Calculated properties

Al5N6 in Imm2 was studied in r²SCAN, where its volume equals 11.7 Å³ per atom.

Within r²SCAN, Ca2ZrO3 in Pm is found to have a volume of 14.2 Å³ per atom.

Within r²SCAN+rVV10, Cu5InTe4 in Pm is found to have a volume of 23.2 Å³ per atom.

Within r²SCAN, FePtSi2 in P21/m is found to have a volume of 13.4 Å³ per atom.

CaAlO2 in Pc was studied in r²SCAN, where its volume equals 12.6 Å³ per atom.

Within r²SCAN, Hf4Mo5Mn3 in P-6m2 is found to have a volume of 17.2 Å³ per atom.

Within r²SCAN, MnHfN2 in P2/c is found to have a volume of 11.5 Å³ per atom.

FeNi2Au in Immm was studied in r²SCAN, where its volume equals 12.8 Å³ per atom.

FePd2Se2 in Ibam was studied in PBEsol, where its volume equals 15.3 Å³ per atom.

Within r²SCAN, Al2BN3 in Pm is found to have a volume of 9.9 Å³ per atom.

Within r²SCAN, Mg3InN3 in P2/m is found to have a volume of 13.5 Å³ per atom.

Within r²SCAN, ZnAl2Si2 in P3 is found to have a volume of 17.5 Å³ per atom.

Within r²SCAN, CsTe3I in C2/m is found to have a volume of 48.4 Å³ per atom.

Within r²SCAN, Ca3ScAlSb4 in R3c is found to have a volume of 29.3 Å³ per atom.

Y2SbO5 in P21/m was studied in r²SCAN+rVV10, where its volume equals 13.5 Å³ per atom.

TaMoO in C2 was studied in r²SCAN, where its volume equals 14.1 Å³ per atom.

Ba2Y2S5 in P21/m was studied in HSE06, where its volume equals 27.6 Å³ per atom.

Within r²SCAN, Fe3Au in Pm-3n is found to have a volume of 13.7 Å³ per atom.

As measured, AgAlTe2 (I-42d) has a volume of 29.31 Å³/atom (diffraction). chalcopyrite silver aluminum telluride was studied in r²SCAN+rVV10, where its volume equals 30.2 Å³ per atom.

CoAg6Sn in P31m was studied in r²SCAN, where its volume equals 17.4 Å³ per atom.

Nb15Ga in Pm-3m (non-spin-polarized) was studied in r²SCAN, where its volume equals 17.9 Å³ per atom.

Within r²SCAN+rVV10, CuPI5 in P1 is found to have a volume of 35.3 Å³ per atom.

ThTi2Fe9 in R-3m was studied in r²SCAN, where its volume equals 14.2 Å³ per atom.

Within r²SCAN, V2Cr4Ga3N3 in I4mm is found to have a volume of 11.9 Å³ per atom.

Within r²SCAN, TiCu3Si3 in P6/mmm is found to have a volume of 14.8 Å³ per atom.

Within r²SCAN, Ba4Mn2Ta2O11F in P42/mmc is found to have a volume of 13.8 Å³ per atom.

Within r²SCAN+rVV10, Ag3ScZrTe5 in P21/m is found to have a volume of 26.6 Å³ per atom.

FeNb4Te4 in P4/mcc was studied in r²SCAN, where its volume equals 31.2 Å³ per atom.

Within r²SCAN+rVV10, Bi2CuAlS5 in Cmc21 is found to have a volume of 22.3 Å³ per atom.

Within r²SCAN, TaSiO4 in Pnma is found to have a volume of 11.5 Å³ per atom.

Within r²SCAN+U, CrV3O8 in C2 is found to have a volume of 10.1 Å³ per atom.

Within r²SCAN, CuBe4Zn3P5 in Imm2 is found to have a volume of 15.1 Å³ per atom.